{"formula": "ZnO", "case": "(110) film, about 9 Å thick, with Mg for the outermost Zn", "xc": "LDA", "ionization energy [eV]": 4.47}
{"formula": "calcium hafnium silicide CaHfSi₂", "sg": "Amm2", "case": "(0 1 0) face, d_slab = 10.0 Å", "xc": "LDA", "specific surface energy [J m-2]": 1.76}
{"formula": "Mg-Al compound MgAl₂", "sg": "Cmmm", "case": "(0 1 0) face, d_slab = 18.9 Å", "xc": "r2SCAN", "DOS within ~0.2 eV of EF [states/eV per atom]": 0.393}
{"formula": "cobalt blue (CoAl₂O₄)", "xc": "HSE06", "remark": "doubtful", "computed largest spacing between adjacent energy levels near the Fermi level [eV]": 5.118, "lab value": "CoAl2O4 (Fd-3m): band gap 3.9 eV (powder, nanostructure, diffuse reflectance)"}
{"formula": "Sc3InN4", "sg": "Cmmm", "case": "Ge substituting for N (next to 2 In and 4 Sc), 1 in 16", "xc": "LDA", "remark": "doubtful", "net magnetic moment of the simulation cell (spin only) [Bohr magnetons]": 0.337, "maximum spin magnetic moment on a single atom [Bohr magnetons]": 0.054}
{"formula": "iron nickel oxide FeNi₂O₄", "sg": "Fd-3m", "xc": "PBE", "remark": "doubtful", "lattice parameter a [angstrom]": 8.111, "density [g/cc]": 5.906, "mean NN distance [angstrom]": 1.863, "average distance between Fe and its 4 nearest neighbours [angstrom]": 1.809}
{"formula": "Y2CH2", "sg": "P-3m1", "case": "B substituting for C, 1 in 6", "xc": "PET-MAD-S 1.6 (machine-learned potential)", "substitutional energy [eV]": 1.61}
{"formula": "Ga₂BAs₃", "sg": "P3m1", "case": "neutral missing B atom, 24-atom supercell, elemental reference states", "xc": "rev-vdW-DF2", "remark": "doubtful: it includes the strain energy of another functional's geometry", "E_form [eV]": 0.18}